DFT results

formula  symmetry  system  theory  remark  result  experiment
Zr3Au3Zn3Al2Ga  P-1  -  HSE06  -  volume 17.4 Å³ per atom  -
orthorhombic IrSi  -  -  LDA  -  volume 13.8 Å³ per atom  volume = 13.99 Å³/atom (diffraction)
HfFeSb  P6_3mc  -  WC  doubtful: it includes the strain energy of another functional's geometry  formation energy -0.40 eV per atom  -
ordered Cd0.25Hg0.75S  P-43m  -  HISS  -  volume 25.3 Å³ per atom  -
ordered Cd0.5Hg0.5S0.75Se0.25  Pm  -0.75% equibiaxial strain in (010)  HSE06  -  lattice constant a 5.930 Å; lattice constant b 4.257 Å; lattice constant c 8.379 Å; density 6.289 g/cm³; mean distance to the nearest neighbour 2.565 Å; shortest distance from Cd to its first shell of neighbours 2.544 Å  -
CaHgPH  R-3m  -  HSE06  -  calculated band gap 1.44 eV  -
C17H10FN3O2  P-1  external pressure of 1.5 GPa  GW (G0W0@r²SCAN)  -  calculated band gap 3.93 eV  -
Ga4NAs3  P3m1  on the lattice of Ga4NP3  r2SCAN  -  mean distance to the nearest neighbour 2.200 Å; mean distance from the As site to its 4 nearest neighbours 2.329 Å  -
CoTeBr  P3m1  -  DD-RSH-CAM  -  calculated smallest direct gap 2.548 eV  -
HfTa3C3Si  R3m  -  r2SCAN  -  lattice constant a 3.159 Å; lattice constant c 35.79 Å; density 12.65 g/cm³; mean distance to the nearest neighbour 2.274 Å  -
Hg2Cd4S3Se3  P3m1  -  r2SCAN  -  volume 27.4 Å³ per atom  -
IrCo2Cu2Al  Imm2  -  HSE06  doubtful  formation energy -0.14 eV per atom  -